{"compound": "SrB₂C₂", "space_group": "I4/mcm, tetragonal", "method": "PET-OMat-S (machine-learned potential)", "c44 [GPa]": 49.72, "Poisson's ratio (Voigt–Reuss–Hill average)": 0.215, "longitudinal wave speed cL in a polycrystal [km s⁻¹]": 8.048, "transverse acoustic velocity vT in polycrystalline form [km s⁻¹]": 4.851, "Debye temperature from elastic wave velocities [K]": 697.4}
{"compound": "NaCdSb", "space_group": "P4/nmm, tetragonal", "system": "neutral antisite cadmium on the antimony sublattice, calculated in a cell of 24 atoms", "method": "r2SCAN meta-GGA", "average outward displacement of the defect's nearest neighbors [Å]": -0.022, "maximum displacement of a host atom from its unrelaxed position [Å]": 0.101}
{"compound": "AgGeSiP₃(010) slab", "space_group": "Cm, monoclinic", "system": "film 5.6 angstroms in thickness", "method": "r2SCAN meta-GGA", "WF [eV]": 5.39}
{"compound": "WRu₂(001) slab", "space_group": "I4₁/amd, tetragonal", "system": "film 11.7 angstroms in thickness", "method": "DFT (PBEsol)", "N(E) within ~0.2 eV of EF [states/eV per atom]": 0.892}
{"compound": "AgZnGaSe3", "space_group": "P1", "method": "r2SCAN meta-GGA", "mean atomic volume [A^3/atom]": 24.2}
{"compound": "chalcopyrite cadmium silicon diphosphide(110) slab", "system": "film 14.0 angstroms in thickness", "method": "r2SCAN+D4", "EA [eV]": 4.30}
{"compound": "MnBiVO5", "space_group": "P1", "system": "Ag substituting for Mn, 1 in 4", "method": "r2SCAN meta-GGA", "calculated largest gap near EF [eV]": 0.791, "calculated energy gap between occupied and unoccupied states [eV]": 0.791, "experimental value": "undoped MnBiVO5 (P-1): band gap 1.8 eV (powder, diffuse reflectance)"}
{"compound": "Cd₃HgZnS₅", "space_group": "P1, triclinic", "method": "HSE06 hybrid DFT", "calculated largest gap near EF [eV]": 1.774, "calculated energy gap between occupied and unoccupied states [eV]": 1.774}
{"compound": "Sc₄SbTeS₃", "space_group": "Cm, monoclinic", "method": "SG4", "remark": "doubtful: it includes the strain energy of another functional's geometry", "E_f [eV per atom]": -1.54}
{"compound": "NaNiO₆I(11-20) slab", "space_group": "P312, trigonal", "system": "film 7.4 angstroms in thickness", "method": "HISS", "calculated bandgap energy [eV]": 3.44}
{"compound": "ZrAu₂Al", "space_group": "Fm-3m, cubic", "method": "DFT-LDA", "remark": "doubtful: it includes the strain energy of another functional's geometry", "E_f [eV per atom]": -0.59}
{"compound": "Cu₈Sn(110) slab", "space_group": "I4/mmm, tetragonal", "system": "film 11.0 angstroms in thickness", "method": "HSE06 hybrid DFT", "remark": "doubtful: it includes the strain energy of another functional's geometry", "surface energy σ [J/m^2]": 1.54}